Computed values

[r2SCAN] Ba2PdTeO6 in #87: formation energy = -1.92 eV/atom
[r2SCAN] Eu3Lu4O9 in C2/m: shear modulus = 66 GPa, Young's modulus = 171 GPa
[a Pourbaix diagram (r²SCAN+rVV10, with tabulated energies of ions and oxides)] defect chalcopyrite HgIn2Te4: largest share of its atoms other than O and H that dissolve or leave as gas at pH 1 from −0.7 to 0.7 V = 100 %, volume of the solids with oxygen that it turns into where it is least stable at pH 1 from −0.7 to 0.7 V, over its own = 0.0, largest driving force to decompose in water at pH 1 from −0.7 to 0.7 V = 1.08 eV per atom
[r2SCAN] WOCl3 in #136: volume = 23.5 Å³/atom
[PBE] Sr4HfN4 in #63, no spin: theoretical band gap = 0.97 eV
[r²SCAN+U+rVV10] CsCrWCl6 in #8: largest atomic moment = 3.41 μB, magnetisation = 0.00 T, lead of parallel spins over the best other order = -107.5 meV per magnetic atom
[r2SCAN] CoGe in #62, no spin: density = 8.51 g/cm³, cohesive energy = 4.35 eV/atom, states at Fermi level = 0.726 per eV per atom [expt.: CoGe (Ni3Sn4 type, C2/m): density = 8.24 g/cm³ (pycnometric)]
[r²SCAN+rVV10] YAgTe2 in #164: volume = 28.4 Å³/atom
[r2SCAN] KRhO3 in #221: theoretical band gap = 0.00 eV
[r²SCAN+U+rVV10] Zn3MnO4 in #156: theoretical band gap = 0.26 eV
[r²SCAN+U] CsNiO2 in C2/c: formation energy = -1.22 eV/atom
[r²SCAN+U] MgNiTi2O6 in #148: density = 4.48 g/cm³, energy above competing phases = 0 meV/atom
[PBE] Cs2NiPdF6 in #225: density = 5.58 g/cm³, energy above competing phases = 81 meV/atom, cohesive energy = 3.66 eV/atom
[r²SCAN+rVV10] PaBO4 in #88: volume = 9.9 Å³/atom
[r²SCAN+rVV10] ordered Hg0.5Cd0.5Se in #160: formation energy = -0.47 eV/atom
[r2SCAN] LiRhB in #70: formation energy = -0.44 eV/atom
[r2SCAN] Pt3VO8 in #164 (remark: the magnetic order is undecided): largest atomic moment = 0.85 μB, magnetisation = 0.08 T, size of the spin polarisation at Fermi level = 100 %, lead of parallel spins over the best other order = 0.0 meV per magnetic atom
[BEEF-vdW] Na2Pd2O3 in #2, compare: mixture: formation energy in BEEF-vdW = -0.909 eV per atom, spread of the formation energy over BEEF-vdW's ensemble = 0.212 eV per atom, spread of the energy above the mixture of its competing phases = 3 meV per atom, share of the ensemble in which it lies below the mixture of its competing phases = 0.0 %
[PBE] Ta2Si in #140: density = 13.29 g/cm³, cohesive energy = 7.50 eV/atom, states at Fermi level = 0.52 per eV per atom [expt.: density = 13.54 g/cm³ (tetragonal, X-ray density)]
[r2SCAN] Sc4Hf3O12 in #2: density = 6.83 g/cm³, energy above competing phases = 16 meV/atom, cohesive energy = 7.46 eV/atom
[r²SCAN+rVV10] MgVO3 in #148: theoretical band gap = 0.82 eV
[an independent-particle absorption spectrum with spin-orbit coupling (PBE, with HSE06's shift)] MgInGaTe4 in #82, gap: HSE06, wavelength: 589, thickness: 500: theoretical height of the onset of absorption above the band gap with spin-orbit coupling = 0.07 eV, spread of the onset of absorption between polarisations with spin-orbit coupling = 0.06 eV, absorption coefficient at 589 nm with spin-orbit coupling = 1.83 per μm, limiting solar efficiency of a film 500 nm thick with spin-orbit coupling = 21.0 %, refractive index at 589 nm with spin-orbit coupling = 3.34, birefringence at 589 nm with spin-orbit coupling = 0.048
[r²SCAN+rVV10] KVF3 in C2221: volume = 14.1 Å³/atom [expt.: KVF3 (Pm-3m): volume = 14.10 Å³/atom (diffraction)]
[r2SCAN] Na2NpO4 in #65: bulk modulus = 45 GPa
[r²SCAN+U] YMnOsO6 in #149: largest atomic moment = 2.73 μB, magnetisation = 0.00 T, lead of parallel spins over the best other order = -6 meV per magnetic atom
[HSE06+D3] CoO(OH) in #36: magnetic moment = 0.00 μB/atom
[r²SCAN+U] Ni2Cr2O7 in #12: formation energy = -1.56 eV/atom
[PBE] Ti4ON4 in #87, no spin: bulk modulus = 233 GPa
[r2SCAN] K2NaFeO2 in #72: density = 2.92 g/cm³, energy above competing phases = 182 meV/atom, cohesive energy = 3.31 eV/atom
[r2SCAN] PuZrN2 in #141: largest atomic moment = 4.07 μB, magnetisation = 0.00 T, size of the spin polarisation at Fermi level = 0.0 %, lead of parallel spins over the best other order = -186 meV per magnetic atom
[HSE06] LiInW2O8 in #15: magnetic moment = 0.00 μB/atom
[r²SCAN+rVV10] Gd2Mn2I in #187: theoretical band gap = 0.00 eV